Calculated properties

DFT (PBEsol) run on C11b NbSi2 (001), 8.2 Å film finished: work function = 4.21 eV [measured: NbSi2 (P6222): work function 4.18 eV (298 K)]
DFT (PBE) run on Mo2P2O (R-3m) finished: density of states within about 0.2 eV of the Fermi level = 0.558 states/eV per atom
DFT (LDA) run on CoSi2 (11-20) (P-3m1), 4.2 Å film finished: work function = 4.88 eV [measured: CoSi2 (Fm-3m): work function 4.55 eV (polycrystal)]
DFT (LDA) run on rock salt YAs finished: density of states within about 0.2 eV of the Fermi level = 0.119 states/eV per atom
RPBE run on double perovskite Ba2FeMoO6 (Fm-3m) finished: density of states within about 0.4 eV of the Fermi level = 0.215 states/eV per atom, spin polarisation near the Fermi level = -96.96 %, largest spin moment on one atom = 3.703 μB [measured: ordered moment 4.1 μB (for Fe, give or take 0.1, at 10 K, by neutron diffraction, on a powder)]
DFT (PBE) run on GaAlP2 (R3m), Se-on-P substitution (Se_P) (next to 3 Al and 1 Ga), under +4.5% of biaxial strain in the (0001) plane ({111} on the underlying cubic axes), 1 in 14 (remark: doubtful: it includes the strain energy of another functional's geometry) finished: substitution energy = 0.56 eV
DFT (PBEsol) run on InGaAlBP4 (Cm) (remark: doubtful) finished: mean electronic relative permittivity = 10.95, long-wavelength refractive index (mean over directions) = 3.309
DFT (LDA) run on MgAl2H8 (P-3m1), 2D sheet, 1 layer finished: electron affinity = 3.43 eV
DFT (r2SCAN) run on TiNbB2 (Amm2), neutral Nb vacancy defect (Vac_Nb), 28-atom cell finished: density of states within about 0.4 eV of the Fermi level = 0.429 states/eV per atom
DFT (PBEsol) run on SnBi (Cmce) finished: volume = 28.7 Å³ per atom
DFT (PBE) run on YAlO3 (R-3c), (11-20) surface, 8.0 Å film finished: ionization potential = 6.37 eV
LDA (VWN)+SOC run on Li, (110)-oriented slab, about 7 Å thick finished: calculated band gap = 0.00 eV
DFT (PBEsol) run on Cd2ZnSe3 (I-4m2), (100) surface, 8.5 Å film finished: electron affinity = 4.34 eV
DFT (PBEsol) run on NaCl-type LuSe (110), 3.9 Å film finished: mean distance to the nearest neighbour = 2.661 Å, distance between the film's outermost nuclei = 2.480 Å, shortest distance between two atoms = 2.661 Å
MACE-MPA-0 (machine-learned potential) run on Ti2GeO6 (C222) (remark: doubtful: the cell and its end members may not have kept one structure) finished: energy of mixing from TiO2 and GeO2 in the P6222 structure = -23.02 meV/atom
DFT (PBEsol) run on TaWMo (100) (Fmm2), 6.4 Å film finished: density of states within about 0.2 eV of the Fermi level = 1.340 states/eV per atom
PBE+D3 run on SnGe (10-10) (P63mc), 11.2 Å film, hydrogen-capped finished: electron affinity = 3.88 eV
DFT (PBEsol) run on Cr2O3 (R-3c), neutral Cr interstitial, 40-atom cell, Cr-rich finished: formation energy = 4.00 eV
DFT (LDA) run on ScAlB10N12 (Imm2) finished: calculated band gap = 2.86 eV
DFT (PBE) run on HfZr2TiSi3Ge (Pm) finished: density of states within about 0.4 eV of the Fermi level = 0.353 states/eV per atom, energy of mixing from HfTi3Si3Ge and HfZr3Si3Ge in the Pm structure = 16.02 meV/atom
DFT (r2SCAN) run on Al4SnO8 (C2/m), N-on-O substitution (N_O) (next to 4 Al), 1 in 24 finished: net spin moment of the cell = 1 μB, largest spin moment on one atom = 0.528 μB
PBE+D3(BJ) run on CuZnSe2 (11-20) (R3m), 7.8 Å film finished: work function = 5.51 eV
MACE-MPA-0 (machine-learned potential) run on B2 NiMn (110) (Pm-3m), 4.1 Å film finished: surface energy = 1.54 J/m²
PBE+D3(BJ) run on Bi3SbSe2Te4 (Cm) (remark: doubtful: the gap is so narrow that the bands may be inverted) finished: hole mass (harmonic mean over directions) = 0.079 m_e